DFT results

At the DFT (LDA) level, NiAs-type PdSb shows a volume of 20 Å³/atom. Experiment gives it a volume of 20.10 Å³/atom (diffraction).
At the PET-MAD-S 1.6 (machine-learned potential) level, fluorite-type AuIn2 (+1% [110] uniaxial strain) shows a volume of 24 Å³/atom. When unstrained AuIn2 (Fm-3m) is measured, the volume is 22.91 Å³/atom (diffraction).
According to PET-OMAD-S (machine-learned potential), Zn3In2 (R-3m) has a volume of 20 Å³/atom.
At the DFT-PBEsol level, Cd2ZnTe3 (I-4m2) shows a volume of 32 Å³/atom.
According to DFT-r2SCAN, hexagonal close-packed Os (ε_biax = +0.8% in the (0001) plane) has a volume of 14 Å³/atom. When unstrained Os (P63/mmc) is measured, the volume is 13.99 Å³/atom (diffraction).
At the AM05 level, B1 NbC (ε_biax = +0.8% in the (111) plane) shows a volume of 11 Å³/atom. In the lab, unstrained NbC (Fm-3m) shows a volume of 11.16 Å³/atom (diffraction).
According to DFT-PBE, L12 Pt3Lu (Pm-3m) has a volume of 17 Å³/atom. Experimentally, Pt3Lu (Pm-3m) has a volume of 16.33 Å³/atom (diffraction).
According to SevenNet-0 (machine-learned potential), Na2HgS2 (I4/mmm) has a volume of 27 Å³/atom.
According to DFT-PBEsol, BiIn2 (Fm-3m) has a volume of 33 Å³/atom.
According to rev-vdW-DF2, rock-salt BaSe (Fm-3m) (at 8 GPa) has a volume of 31 Å³/atom. As measured, BaSe (Fm-3m) at ambient pressure has a volume of 35.94 Å³/atom (diffraction).
At the DFT-PBEsol level, wurtzite CdSe shows a volume of 28 Å³/atom. Measurements on it find a volume of 28.05 Å³/atom (diffraction).
According to PET-OMat-S (machine-learned potential), AlBNP (P3m1) (-1% [11-20] uniaxial strain) has a volume of 12 Å³/atom.
According to DFT-PBEsol, InAl2P2Sb (P3m1) has a volume of 24 Å³/atom.
At the GFN1-xTB (tight binding) level, Pt (Fm-3m) shows a volume of 17 Å³/atom. Experiment gives it a volume of 15.09 Å³/atom (diffraction).
According to AM05, PtS (P42/mmc) has a volume of 18 Å³/atom. Measurements on it find a volume of 18.36 Å³/atom (diffraction).
According to PW91, Cu (Fm-3m) (at a pressure of 3 GPa) has a volume of 12 Å³/atom. In experiments on Cu (Fm-3m) at ambient pressure, the volume is 11.81 Å³/atom (diffraction).